tetragonal NiSi2 [I4/mmm, #139], Ni-site Co, under -0.75% of biaxial strain in the (001) plane, 1 in 8; GGA-PBEsol; a 3.783 Å; length of lattice vector c 5.405 Å; mean dopant-site bond length (CN = 8) 2.298 Å; per-atom volume change ΔV/V0 -0.775 %
rhombohedral Hf3Zr4N7 [R3, #146], N-site C (site 2 of 3), 1 in 14; r²SCAN; a 8.552 Å; length of lattice vector c 7.916 Å; mean dopant-site bond length (CN = 6) 2.260 Å; per-atom volume change ΔV/V0 0.590 %
Fe2Co3Ni3 [P-4m2]; GGA-PBEsol; a 3.506 Å; length of lattice vector c 6.886 Å
rhombohedral CuGePSe [R3m, #160]; r²SCAN; a 3.847 Å; length of lattice vector c 19.05 Å; theoretical density 5.023 g cm⁻³; mean nearest-neighbour distance 2.279 Å; minimum interatomic distance 2.198 Å
LuGe2TaO8 [I-4]; HSE06; a 4.841 Å; length of lattice vector c 10.61 Å
CuGe2P3 [Cc], Si substituting for Ge (site 1 of 2), 1 in 12; r²SCAN; a 6.523 Å; b lattice parameter 11.32 Å; length of lattice vector c 6.536 Å; mean dopant-site bond length (CN = 4) 2.278 Å; per-atom volume change ΔV/V0 -0.582 %
Y2ZrZn3 [P-3m1]; r²SCAN; a 4.913 Å; length of lattice vector c 6.045 Å
WMo3S4Te4 [P-6m2]; r2SCAN+rVV10; a 3.338 Å; length of lattice vector c 26.75 Å
delta-Pd2Al3 [P-3m1, #164]; r²SCAN (remark: doubtful: the k-mesh, or the interpolation on it, may be too coarse); a 4.227 Å; length of lattice vector c 5.139 Å [expt.: a = 4.216, c = 5.166 Å (hexagonal, X-ray diffraction)]
La2FePd3As4 [C222]; GGA-PBEsol (remark: not the ground state); a 6.139 Å; b lattice parameter 6.147 Å; length of lattice vector c 9.885 Å
monoclinic Mg2Sn2PAs3 [C2, #5], Sn-site Bi, 1 in 8; r²SCAN; a 13.33 Å; b lattice parameter 6.078 Å; length of lattice vector c 6.035 Å; mean dopant-site bond length (CN = 4) 2.766 Å; per-atom volume change ΔV/V0 1.257 %
tetragonal B2NP [P-4m2, #115], N-site C, 1 in 16; r²SCAN; a 2.896 Å; length of lattice vector c 8.220 Å; mean dopant-site bond length (CN = 4) 1.666 Å; per-atom volume change ΔV/V0 0.093 %
ScNi, thin film exposing the (110) face, about 9 Å thick; GGA-PBEsol; a 3.124 Å; b lattice parameter 4.418 Å; mean nearest-neighbour distance 2.568 Å; thickness d from the bottommost to the topmost atom 6.719 Å
tetragonal Nb2TiMoC4 [I-4m2, #119]; r²SCAN; a 4.416 Å; length of lattice vector c 8.809 Å
rhombohedral SrCaPtAl [R3m, #160], Pt-site Au, 25% Au; r²SCAN; a 4.353 Å; length of lattice vector c 23.50 Å; mean dopant-site bond length (CN = 3) 2.585 Å; per-atom volume change ΔV/V0 1.386 %
trigonal Ta2NbWCo8 [P3m1, #156]; r²SCAN; a 4.762 Å; length of lattice vector c 7.797 Å
triclinic In7PAs6 [P1, #1]; r²SCAN; a 4.301 Å; b lattice parameter 7.444 Å; length of lattice vector c 12.88 Å
δ-Al3Ni2 [P-3m1, #164], Al-site Cr (6-fold site), 1 in 18; r²SCAN; a 4.015 Å; length of lattice vector c 4.865 Å; mean dopant-site bond length (CN = 6) 2.463 Å; per-atom volume change ΔV/V0 0.537 %
orthorhombic MgPd3O6 [Cmmm, #65], Pd-site Au (6-fold site), 1 in 12; r²SCAN; a 7.066 Å; b lattice parameter 9.896 Å; length of lattice vector c 3.170 Å; mean dopant-site bond length (CN = 6) 2.088 Å; per-atom volume change ΔV/V0 1.131 %
tetragonal WGe2 [I4/mmm, #139], Ge-site Cu, 1 in 18; GGA-PBEsol; a 3.292 Å; length of lattice vector c 8.204 Å; mean dopant-site bond length (CN = 10) 2.683 Å; per-atom volume change ΔV/V0 -0.628 %
trigonal Ti3Mn8Ga [P3m1, #156], Ti-site Mg (next to 12 Mn and 4 Ti), 1 in 9; r²SCAN; a 4.682 Å; length of lattice vector c 7.715 Å; mean dopant-site bond length (CN = 16) 2.788 Å; per-atom volume change ΔV/V0 0.182 %
monoclinic Ta3Mo [P21/m, #11]; r²SCAN; a 5.410 Å; b lattice parameter 4.617 Å; length of lattice vector c 5.647 Å; theoretical density 15.29 g cm⁻³; mean nearest-neighbour distance 2.744 Å; lattice angle β of the conventional cell 100.4 degrees
hexagonal Ca3WN3 [P63/m, #176]; GGA-PBEsol; a 7.428 Å; length of lattice vector c 5.016 Å; theoretical density 4.795 g cm⁻³; mean nearest-neighbour distance 2.118 Å; minimum interatomic distance 1.860 Å
M'-GdTaO4; GGA-PBEsol; a 5.155 Å; b lattice parameter 5.476 Å; length of lattice vector c 5.336 Å; theoretical density 8.933 g cm⁻³; mean nearest-neighbour distance 1.986 Å; lattice angle β of the conventional cell 96.99 degrees [expt.: a = 5.17 Å (on the paper's own axes)]
orthorhombic Tl3NbO4 [Imm2, #44], Tl-site Cd (3-fold site), 1 in 12; r²SCAN; a 6.155 Å; b lattice parameter 8.369 Å; length of lattice vector c 6.639 Å; mean dopant-site bond length (CN = 3) 2.287 Å; per-atom volume change ΔV/V0 -0.216 %
Ta6AlGe [Pm-3]; r²SCAN; a 5.164 Å
kononovite (NaMgSO4F); r²SCAN; a 6.603 Å; b lattice parameter 8.543 Å; length of lattice vector c 7.027 Å
A15 Nb3Si, Si-site Cd, 1 in 8; r²SCAN; a 5.125 Å; mean dopant-site bond length (CN = 12) 2.955 Å; per-atom volume change ΔV/V0 1.583 %
MgAgSb [I-4c2], Ge substituting for Sb, 1 in 8; GGA-PBEsol; a 9.043 Å; length of lattice vector c 12.64 Å; mean dopant-site bond length (CN = 9) 2.846 Å; per-atom volume change ΔV/V0 -1.633 %
coesite (SiO2), O-site H (site 2 of 5), 1 in 16; HSE06; a 7.257 Å; b lattice parameter 12.42 Å; length of lattice vector c 7.192 Å; mean dopant-site bond length (CN = 2) 1.722 Å; per-atom volume change ΔV/V0 2.422 %
trigonal InGa2P2As [P3m1, #156], As-site C (site 2 of 2), 1 in 6; r²SCAN; a 3.964 Å; length of lattice vector c 19.49 Å; mean dopant-site bond length (CN = 4) 2.087 Å; per-atom volume change ΔV/V0 -3.394 %
rhombohedral Sn3Ge3Si8 [R3m, #160], Ge-site As (site 3 of 3), 1 in 9; r²SCAN; a 4.065 Å; length of lattice vector c 69.36 Å; mean dopant-site bond length (CN = 4) 2.481 Å; per-atom volume change ΔV/V0 0.052 %